{"formula": "tetragonal AgPd5InSb", "sg": "I4mm", "xc": "r2SCAN", "calculated density [g/cc]": 10.90, "nearest-neighbor distance averaged over all atoms [Å]": 2.768, "a [Å]": 4.806, "cell length c [Å]": 11.56, "mean interatomic distance between silver and its 10 nearest neighbouring atoms [Å]": 2.845, "mean interatomic distance between palladium and its 10 nearest neighbouring atoms [Å]": 2.820}
{"formula": "cubic K2TaSnO6", "sg": "Fm-3m", "case": "neutral antisite Sn on the K sublattice (SnK), 30-atom cell, μi = μi(pure element)", "xc": "PBEsol", "E_f [eV]": -2.08}
{"formula": "triclinic ordered ZnS0.2Te0.1Se0.7", "sg": "P1", "case": "near configuration", "xc": "r2SCAN", "remark": "doubtful: the cell, or its vacuum, may be too small for this result", "pair interaction energy E_int (negative values indicate attraction) [eV]": -0.006}
{"formula": "monoclinic ordered Sn0.25Ge0.75Se0.375Te0.625", "sg": "Pm", "xc": "AM05", "ΔHf [eV atom⁻¹]": -0.20}
{"formula": "wolframite-type magnesium molybdate", "sg": "P2/c", "xc": "MN15-L", "calculated maximum bandgap in the neighbourhood of the Fermi energy [eV]": 3.138, "calculated energy gap between occupied and unoccupied states [eV]": 3.138, "experiment": "MgMoO4 (C2/m): band gap 4.97 eV (single crystal, optical absorption edge)"}
{"formula": "CdHg2SSe2", "sg": "Cm", "case": "Te substituting for S, 1 in 6", "xc": "HSE06", "calculated maximum bandgap in the neighbourhood of the Fermi energy [eV]": 0.503, "calculated energy gap between occupied and unoccupied states [eV]": 0.503}
{"formula": "rhombohedral SrRuIr2Ga4", "sg": "R-3m", "case": "Ba incorporated on the Sr sublattice (BaSr), substituted fraction x = 1/4", "xc": "BEEF-vdW", "electronic DOS in a window of about ±0.4 eV centered on the Fermi energy [states/eV per atom]": 0.433}
{"formula": "monoclinic Au6AgIn2Sb", "sg": "Cm", "case": "neutral In vacancy (VIn) (10-fold site), supercell of 30 atoms", "xc": "AM05", "electronic DOS in a window of about ±0.4 eV centered on the Fermi energy [states/eV per atom]": 0.316}
{"formula": "Cr2Rh2C", "sg": "R-3m", "case": "(10-11) surface, 7.0 Å film", "xc": "r2SCAN", "remark": "doubtful", "electronic DOS in a window of about ±0.2 eV centered on the Fermi energy [states/eV per atom]": 0.819, "spin polarisation near the Fermi level [%]": -3.91, "largest on-site spin moment [Bohr magnetons]": 2.311}
{"formula": "Hf3Pt2PdZnIn2", "sg": "Amm2", "case": "(010) surface, 12.9 Å film", "xc": "r2SCAN", "specific surface energy [J/m²]": 1.79}
{"formula": "MgHgTe2", "sg": "I-42d", "xc": "LDA", "calculated bandgap [eV]": 0.65}
{"formula": "Sc2PbZrO6", "sg": "Pmn21", "case": "neutral Zr vacancy, 40-atom cell", "xc": "DD-r²SCANH+SOC", "calculated maximum bandgap in the neighbourhood of the Fermi energy [eV]": 2.634, "calculated energy gap between occupied and unoccupied states [eV]": 2.634}
{"formula": "MoPd2Ge3", "sg": "Pmc21", "case": "neutral Mo-on-Pd antisite (5-fold site), 24-atom cell", "xc": "r2SCAN", "mean radial displacement of the defect's first coordination shell (positive outward) [Å]": 0.018, "largest displacement of a host atom [Å]": 0.129}
{"formula": "tetragonal Ti2NbSi2", "sg": "P4/mbm", "xc": "LDA", "remark": "doubtful: it includes the strain energy of another functional's geometry", "ΔHf [eV atom⁻¹]": -0.83}
{"formula": "tetragonal vanadium(III) oxyfluoride (VOF)", "sg": "P4_12_12", "case": "(001)-oriented surface, 6.1 Å thick film", "xc": "PBEsol", "electron affinity [eV]": 3.67}
{"formula": "tetragonal CrPd8", "sg": "I4/mmm", "xc": "PBEsol", "remark": "not the ground state", "lowest zone-center optical phonon frequency (negative if imaginary) [cm-1]": 114.5}